First-principles data

Crystal	Space group	Case	Theory	Remark	Result	measured
La<sub>2</sub>CdN<sub>2</sub>	No. 139	-	optB86b-vdW	-	ΔE<sub>f</sub> -1.11 eV atom⁻¹	-
In<sub>2</sub>Te	No. 12	-	PBEsol	doubtful	lattice constant a 13.11 Å	-
ScGa2	Cmcm	-	HSEsol	-	electronic DOS in a window of about ±0.2 eV centered on the Fermi energy 0.402 states/eV per atom	-
SnFBr	No. 12	at 6 GPa	LDA	-	V/N 18.3 Å3/atom	-
GaV	No. 65	-	vdW-DF-cx	-	electronic DOS in a window of about ±0.2 eV centered on the Fermi energy 0.724 states/eV per atom; mean Fermi velocity ⟨v<sub>F</sub>⟩ 3.978 10⁵ m/s; G<sub>VRH</sub> 59.90 GPa; Hill-averaged Young's modulus 159.5 GPa; Poisson's ratio (Voigt–Reuss–Hill average) 0.332; longitudinal sound speed in the polycrystalline material 5.716 km/s	-
Mn<sub>2</sub>CaP<sub>2</sub>	No. 164	+0.75% uniaxial strain along [0001]	PBEsol	without LO-TO splitting	highest phonon wavenumber at q = 0 (without LO–TO splitting) 406 1/cm	-
ordered Ba0.5Sr0.5TaNO2	I4mm	-	M06-HF	-	theoretical bandgap 8.58 eV	Ba0.5Sr0.5TaNO2 (alloy, Pm-3m): band gap 1.95 eV (diffuse reflectance)
rhombohedral Cd4SSeTe2	R-3m	at a pressure of 1.5 GPa	HSE06	-	theoretical bandgap 0.00 eV	-
Li2TlBiO4	I-42m	-	GAM	doubtful: it relaxed to a cell whose proportions differ from the given one's by over 8%; without LO-TO splitting	highest phonon wavenumber at q = 0 (without LO–TO splitting) 445 1/cm	-
CdSbP	No. 5	-	LAK	-	average electron effective mass 0.24 m₀	-
WOBr2I2	C2/m	-	rVV10	without LO-TO splitting	highest phonon wavenumber at q = 0 (without LO–TO splitting) 489 1/cm	-
Ca<sub>3</sub>AsBrCl<sub>2</sub>	No. 123	on the lattice of Ca3SbBrCl2	GAM	without LO-TO splitting	highest phonon wavenumber at q = 0 (without LO–TO splitting) 174 1/cm	-
BaSeI	No. 71	-	r2SCAN	-	lowest zone-center optical phonon frequency (negative if imaginary) 40.29 1/cm; average electronic part of the relative permittivity 3.824; isotropically averaged refractive index n(λ → ∞) 1.955	-
W<sub>3</sub>NbSi<sub>8</sub>	No. 47	-	r2SCAN	-	room-temperature resistivity 22.9 uOhm cm	-
NaCl-type ScSe	-	+1.5% biaxial strain in the (110) plane	LDA	-	electronic DOS in a window of about ±0.2 eV centered on the Fermi energy 0.574 states/eV per atom; mean Fermi velocity ⟨v<sub>F</sub>⟩ 6.776 10⁵ m/s; elastic strain energy 4.705 meV atom⁻¹; mean biaxial stress (tension positive) 2.532 GPa	-
Pb2SiGe3	P3m1	-	HSE06	-	electronic DOS in a window of about ±0.2 eV centered on the Fermi energy 0.072 states/eV per atom	-
Cu<sub>3</sub>Ti<sub>5</sub>	No. 229	-	PBEsol	-	lowest zone-center optical phonon frequency (negative if imaginary) -61.96 1/cm	-
Al<sub>3</sub>Cu<sub>2</sub>	No. 164	-1% uniaxial strain along [11-20]	PET-MAD-S 1.6 (machine-learned potential)	-	elastic strain energy 0.686 meV atom⁻¹; uniaxial stress (tension positive) -1.415 GPa	-
PbOsTaLi	No. 216	-	MS2	-	V/N 16.1 Å3/atom	-
VMnF<sub>6</sub>	No. 148	-	PBEsol	-	K<sub>0</sub> 21 GPa	-
BaSr2S3	P-3m1	-	PET-OMAD-S (machine-learned potential)	-	elastic constant C<sub>44</sub> 38.46 GPa; Poisson's ratio (Voigt–Reuss–Hill average) 0.245; longitudinal sound speed in the polycrystalline material 4.645 km/s; polycrystalline transverse sound velocity 2.700 km/s; Debye temperature derived from elastic moduli 292.7 K	-
Sr<sub>4</sub>Cl<sub>3</sub>FAt<sub>4</sub>	No. 121	-	DD-r²SCANH	-	theoretical bandgap 5.23 eV	-
TlBiF<sub>6</sub>	No. 148	-	PBEsol	-	mass density 5.653 g cm⁻³; mean NN distance 2.184 Å	-
ordered BeS<sub>0.5</sub>Se<sub>0.5</sub>	No. 122	-	r²SCAN+D3(BJ)	-	harmonic average of the effective mass of holes over crystal directions 0.570 m₀	-